Computed values

Formula	Space group	Functional	Remark	Result	experiment
YAuGe	P6₃mc	SCAN	-	length of lattice vector a 4.373 Å; unit-cell edge length c 7.420 Å	a = 4.41, c = 7.309 Å (diffraction)
CsTmCdTe3	Cmcm	DFT-HSE06	-	length of lattice vector a 4.496 Å; b lattice parameter 17.239 Å; unit-cell edge length c 11.763 Å	a = 4.457, b = 16.824, c = 11.696 Å (293 K, diffraction, on the paper's own axes)
KTaO₃ (potassium tantalate)	Pm3̄m	r²SCAN+D3	-	length of lattice vector a 3.981 Å	a = 3.989 Å (perovskite, cubic, 298 K)
tetragonal TiRh	-	r²SCAN0	-	length of lattice vector a 2.926 Å; unit-cell edge length c 3.387 Å	a = 2.988, c = 3.35 Å (diffraction)
HoRh	Pm3̄m	DFT-PBEsol	-	length of lattice vector a 3.355 Å	a = 3.387 Å (CsCl type)
titanite-type CaSi₂O₅	C2/c	DFT-PBE	-	length of lattice vector a 6.441 Å; b lattice parameter 8.465 Å; unit-cell edge length c 6.637 Å; angle β between lattice vectors a and c 113.65 deg	a = 6.342 Å (single crystal, single-crystal X-ray diffraction at room pressure, on the paper's own axes)
tetragonal magnesium hydride	-	DFT-PBE	-	length of lattice vector a 4.517 Å; unit-cell edge length c 3.013 Å	a = 4.501, c = 3.01 Å (α, rutile)
orthorhombic calcium zirconate	-	revPBE	-	length of lattice vector a 5.834 Å; b lattice parameter 8.123 Å; unit-cell edge length c 5.654 Å	a = 4.02 Å (perovskite, on the paper's own axes)
zinc blende ZnSe	F4̄3m	DFT-PBE	-	length of lattice vector a 5.733 Å	a = 5.66 Å (cF8)
hexagonal rhenium diboride	P6₃/mmc	MS2	-	length of lattice vector a 2.882 Å; unit-cell edge length c 7.480 Å	a = 2.9, c = 7.478 Å (hexagonal, powder)
InBr (indium(I) bromide)	Cmcm	vdW-DF-cx	-	length of lattice vector a 4.457 Å; b lattice parameter 12.129 Å; unit-cell edge length c 4.551 Å	a = 4.46, b = 12.39, c = 4.73 Å (diffraction, on the paper's own axes)
Cs₂AgF₄	Cmce	DFT-r2SCAN	-	length of lattice vector a 14.354 Å	-
Yb₂CdS₄	Fd3̄m	optB86b-vdW	-	length of lattice vector a 11.101 Å	a = 11.068 Å (spinel)
AlI₃ (aluminum iodide)	P2₁/c	HSEsol	-	length of lattice vector a 9.686 Å; b lattice parameter 6.192 Å; unit-cell edge length c 11.999 Å; angle β between lattice vectors a and c 107.90 deg	-
frohbergite (iron ditelluride)	-	HSE06+D3	-	length of lattice vector a 5.138 Å; b lattice parameter 6.149 Å; unit-cell edge length c 3.813 Å	a = 5.29, b = 6.27, c = 3.86 Å (on the paper's own axes)
C14 TiCr₂	-	r²SCAN+D4	-	length of lattice vector a 4.847 Å; unit-cell edge length c 7.768 Å	a = 4.932, c = 7.961 Å (MgZn2 type (C14), high-temperature form)
YNiGe₃	Cmmm	HSEsol	-	length of lattice vector a 4.015 Å; b lattice parameter 21.335 Å; unit-cell edge length c 4.032 Å	a = 4.06, b = 21.529, c = 4.063 Å (SmNiGe3-type orthorhombic, powder XRD, on the paper's own axes)
Fe2B2O5	P-1	revTPSS	-	length of lattice vector a 3.215 Å; b lattice parameter 6.163 Å; unit-cell edge length c 9.394 Å; α 104.46 deg; angle β between lattice vectors a and c 90.36 deg; unit-cell parameter γ 91.46 deg	a = 3.231, b = 6.157, c = 9.355 Å (single crystal, single-crystal diffraction, on the paper's own axes)
orpiment (arsenic trisulfide)	P2₁/c	AM05	it relaxed far from the starting structure	length of lattice vector a 4.406 Å; b lattice parameter 15.924 Å; unit-cell edge length c 12.118 Å; angle β between lattice vectors a and c 111.32 deg	a = 4.263, b = 9.606, c = 12.184 Å (monoclinic alpha (orpiment), 300 K, P21/c setting, synchrotron powder XRD, on the paper's own axes)
β-pyrochlore RbOs₂O₆	-	r²SCAN+D3	-	length of lattice vector a 10.091 Å	a = 10.114 Å (β-pyrochlore)
BaFeF₄	Cmc2₁	HSE06+D3	-	length of lattice vector a 4.259 Å; b lattice parameter 14.867 Å; unit-cell edge length c 5.709 Å	a = 4.24, b = 14.873, c = 5.834 Å (diffraction, on the paper's own axes)
Bi2Hg3S2Cl8	C2/m	rev-vdW-DF2	-	length of lattice vector a 13.077 Å; b lattice parameter 7.450 Å; unit-cell edge length c 9.338 Å; angle β between lattice vectors a and c 117.29 deg	a = 12.938, b = 7.383, c = 9.261 Å (on the paper's own axes)
skutterudite iridium triarsenide	-	optB88-vdW	-	length of lattice vector a 8.598 Å	a = 8.467 Å
Li₂ZnGe	F4̄3m	PBE+D3	-	length of lattice vector a 6.017 Å	a = 6.123 Å (cubic, single crystal, 298 K, single-crystal X-ray diffraction)